crystal, space group, case, theory, remark, result, experiment
hexagonal lanthanum oxysulphide, -, "(112̄0) slab, 6.1 Å film", DFT (PBE), -, electron affinity 1.78 eV, -
HfTe2, P-3m1, "neutral F interstitial, 27-atom cell, Hf-rich", r2SCAN meta-GGA, doubtful: it includes the strain energy of another functional's geometry, formation energy -2.13 eV, -
MnP-type nickel monosilicide, #62, -, DFT (PBE), -, volume 12.2 Å³/atom, volume = 12.15 Å³/atom (diffraction)
SnGeSi, #156, "(112̄0) slab, 6.2 Å film, hydrogen-capped", r2SCAN meta-GGA, doubtful: it includes the strain energy of another functional's geometry, surface energy relative to the bulk and H2 molecules 0.254 J/m², -
L11 CuNi, -, "(112̄0) slab, 7.4 Å film", RPBE, -, density of states within about 0.2 eV of the Fermi level 0.982 states/eV per atom, -
WMoN2, P3m1, "neutral N vacancy (site 4 of 4), under -2% of biaxial strain in the (0001) plane, 32-atom cell, from the pure elements", PW91, doubtful: it includes the strain energy of another functional's geometry, formation energy 0.96 eV, -
Fe3Co2Pt, P2/m, -, EAM (force field), -, bulk modulus 219 GPa, -
tetragonal γ-lithium aluminium oxide, -, "(0 0 1) slab, 6.3 Å film", PW91, -, electron affinity 2.54 eV, -
Sc6AlInN8, P2, -, DFT (PBEsol), -, formation energy -1.65 eV/atom, -
Ga3AlAs2P2, Cm, -, HSE06@PBE, -, calculated smallest direct gap 2.017 eV, -
6R-calcium disilicide, #166, -, DFT (PBEsol), -, density of states within about 0.4 eV of the Fermi level 0.196 states/eV per atom, -
Ca₂NI, #166, "(112̄0) slab, 5.6 Å film", PET-OMat-S+D3(BJ) (machine-learned potential), -, surface energy 0.88 J/m2, -